Calculated properties

When a Bi_Sn center in rock-salt SnSe (25% Bi) is calculated with vdW-DF-cx, the theoretical largest spacing between adjacent energy levels near the Fermi level is 0.303 eV and the theoretical energy gap between occupied and unoccupied states is 0.000 eV. In experiments on undoped SnSe (orthorhombic distorted rocksalt), the band gap is 0.9 eV.

We ran LDA on the (100) facet of palladium nickel germanide (PdNiGe2) [Pmn21] (7.0 Å film) and found that its electron work function is 4.8 eV.

We ran PBE on a N_C center in Si7C [P-43m] (1 in 4) and found that its density of electronic states g(E) within roughly 0.4 eV on either side of the Fermi level is 0.124 states/eV per atom.

We ran r2SCAN on indium gallium nitride (InGa4N5) [I-4] and found that its theoretical largest spacing between adjacent energy levels near the Fermi level is 1.526 eV and its theoretical energy gap between occupied and unoccupied states is 1.526 eV. In experiments on InGa4N5 (alloy, P63mc), the band gap is 2.58 eV (film, 51 nm, band-edge photoluminescence peak).

When a neutral O vacancy (site 4 of 9) in La5YO9 [Cm] (45-atom cell, from the pure elements) is calculated with PBEsol, the formation energy E_f is 6.5 eV.

When the CsCNO(100) surface [Pnma] (11.7 Å film) is calculated with PBE, the EA is 0.9 eV.

When the (100) surface of LaCuOSe [P4/nmm] (4.0 Å film) is calculated with r2SCAN+D4, the theoretical minimum direct band gap is 1.409 eV. In the lab, bulk LaCuOSe (ZrCuSiAs type, P4/nmm) shows a band gap of 2.8 eV.

When MoO3 [P6/mmm] is calculated with r2SCAN, the highest Gamma-point phonon wavenumber of the calculated cell is 926.9 1/cm.

When CsKAgGaF6 [F-43m] is calculated with PBE+D3(BJ), the theoretical largest spacing between adjacent energy levels near the Fermi level is 2.458 eV and the theoretical energy gap between occupied and unoccupied states is 2.458 eV.

We ran RPBE on a (001) slab of titanium silicide (TiSi2) (about 11 Å thick, with Hf for the outermost Ti) and found that its density of electronic states g(E) within roughly 0.2 eV on either side of the Fermi level is 0.459 states/eV per atom.

We ran r2SCAN on the TiGeO4(010) surface [Cmmm] (12.9 Å film) and found that its theoretical minimum direct band gap is 1.797 eV.

When a neutral S vacancy in Ti2SO [Imm2] (32-atom cell, from the pure elements) is calculated with MACE-MPA-0+D3(BJ) (machine-learned potential), the formation energy E_f is 2.0 eV.

When In6SbP3As2 [P3m1] is calculated with PET-OMAD-S+D3(BJ) (machine-learned potential), the compression modulus is 61 GPa.

We ran revPBE on the intermetallic RuIr(100) surface [C2/m] (17.5 Å film) and found that its density of electronic states g(E) within roughly 0.2 eV on either side of the Fermi level is 1.053 states/eV per atom.

We ran PBEsol on a (110) slab of zirconium sulfide (ZrS) (about 8 Å thick) and found that its density of electronic states g(E) within roughly 0.2 eV on either side of the Fermi level is 0.547 states/eV per atom.

When Al substituting for Ga (4-fold site) in InGaO3 [P1] (1 in 6) is calculated with rSCAN (remark: doubtful: it includes the strain energy of another functional's geometry), the substitution energy is -2.8 eV.